Simulation summary

DFT (LDA) predicts that ScSrS2 (space group R-3m) has an E_form of -2.17 eV/atom.

PBEsol+DMFT gives In5PdY3 (space group P-62m) (-1.5% uniaxial strain parallel to [1-100]) a long-time d-shell moment in the paramagnet (maximum over sites) of 0.012 Bohr magnetons, a maximum equal-time d-shell moment of 0.736 Bohr magnetons and a quasiparticle mass enhancement 1/Z of 1.002.

DFT (LDA) predicts that AlRh2W (space group P4/mmm) (-2% (100) biaxial strain) has a density of states within about 0.2 eV of the Fermi energy of 0.285 states/eV per atom, an average v_F of 6.423 10⁵ m/s, an energy difference ΔE with respect to the unstrained lattice of 19.88 meV/atom and an average in-plane stress (σ_xx + σ_yy)/2 (tensile > 0) of -12.02 GPa.

hybrid DFT (HSE06) gives RuCoFeGe (space group P3m1) (P3m1-ordered, unlike-pair fraction 67%) a density of states within about 0.4 eV of the Fermi energy of 0.180 states/eV per atom, a spin polarisation near the Fermi level of 77.28 % and a largest single-site spin moment (m_max) of 3.394 Bohr magnetons.

PET-OMat-S (machine-learned potential) predicts that MoP2 (space group C2/m) (+1.2% uniaxial strain along [001]) has an energy difference ΔE with respect to the unstrained lattice of 1.872 meV/atom and a uniaxial tensile stress (negative in compression) of 3.229 GPa.

DFT-PBEsol gives Fe8Mn3Pt2Ni3 (space group Amm2) (remark: doubtful) a ρ_calc of 10.60 g/cm³, a nearest-neighbor distance averaged over all atoms of 2.471 angstrom, a cell parameter a of 2.541 angstrom, a b lattice parameter of 5.003 angstrom, a length of lattice vector c of 29.04 angstrom and an average nearest-neighbor distance at the 12-coordinate Mn site of 2.532 angstrom.

DFT (r2SCAN) predicts that Hf3Si5Ge (space group C2) (using the Ti3Si5Ge cell parameters) has a density of states within about 0.2 eV of the Fermi energy of 0.304 states/eV per atom, a Voigt–Reuss–Hill shear modulus of 145.1 GPa, a VRH-averaged elastic modulus E of 361.1 GPa, a VRH Poisson's ratio of 0.244, a longitudinal wave velocity of the polycrystalline aggregate of 6.658 km/s and a polycrystalline transverse sound velocity of 3.874 km/s.

hybrid DFT (HSE06) predicts that B2SbAs (space group Cm) (+3% uniaxial strain parallel to [100]) has a theoretical direct gap E_g,dir of 1.134 eV, a harmonic mean of the directional hole effective masses of 0.279 m_e, an energy difference ΔE with respect to the unstrained lattice of 11.08 meV/atom and a uniaxial tensile stress (negative in compression) of 7.469 GPa.

DFT (r2SCAN) predicts that Pb4SrTe2Se3 (space group Cm) has an E_form of -0.91 eV/atom.

PET-OMat-S (machine-learned potential) gives Pd2NiSn4 (space group R-3m) (+4.5% uniaxial strain along [1-100]) an energy difference ΔE with respect to the unstrained lattice of 5.642 meV/atom and a uniaxial tensile stress (negative in compression) of 2.017 GPa.

DFT (r2SCAN) gives RhCs3F6 (space group C2/m) a cell parameter a of 11.41 angstrom, a b lattice parameter of 6.524 angstrom, a length of lattice vector c of 6.898 angstrom, a ρ_calc of 4.798 g/cm³, a nearest-neighbor distance averaged over all atoms of 2.284 angstrom and a lattice parameter β (conventional cell) of 123.9 deg.

DFT-PBEsol gives AgIn3Sb3 (space group I4mm) (at 6 GPa) a theoretical E_gap of 0.00 eV.

DFT (r2SCAN) predicts that Ni2Pt5 (space group I4/mmm) ([110] axis strained by +1.5%, remaining dimensions unchanged) has a net magnetization of 0.47 μ_B/atom.

MS0 predicts that NbFeF6 (space group Fm-3m) (ferromagnetic configuration) has a net magnetization of 0.38 μ_B/atom.

r2SCAN+rVV10 predicts that SnGeSSe (space group Pm) has a smallest first-neighbour distance of selenium of 2.563 angstrom and a largest Se–ligand distance in the first coordination shell of 3.421 angstrom.

PET-MAD-S 1.6 (machine-learned potential) predicts that Zn2PbMg2Te5 (space group R3m) has a volume of 33.8 A^3/atom.

HSE06+BSE predicts that rhombohedral AlLaO3 (under +4.5% shear between [0001] and [11-20]) has an optical reflectance for 589 nm light of 13.43 % and a refractive index n (λ = 589 nm) of 2.157. In the lab, unstrained AlLaO3 (R-3c) shows a refractive index of 2 (at 1240 nm, spectroscopic ellipsometry).

B1WC predicts that InZnAsS (space group R3m) has a theoretical direct gap E_g,dir of 0.858 eV.

DFT (r2SCAN) gives HAlSeO5 (space group C2/c) (using the HAlSO5 cell parameters) a theoretical E_gap of 3.97 eV.

DFT-PBEsol predicts that hexagonal Mn3Sn (space group P63/mmc) (at 2 GPa) has a volume of 13.1 A^3/atom. In experiments on Mn3Sn (P63/mmc) at ambient pressure, the volume is 15.77 Å³/atom (diffraction).

DFT-PBEsol gives Sr4Sb2Se (space group I4/mmm) (remark: doubtful) a mean high-frequency relative permittivity of 10.39 and a static refractive index n(0) averaged over directions of 3.224.

r2SCAN+D3(BJ) predicts that Br3F (space group Cmc21) has a volume of 27.4 A^3/atom.

GW (G0W0@r2SCAN) predicts that a sheet of InB3N2P2 has a theoretical E_gap of 2.32 eV.

hybrid DFT (HSE06) gives Pd2Ni2Pt4Zn (space group Imm2) (using the MgPt4Ni2Pd2 cell parameters) a net magnetization of 0.40 μ_B/atom.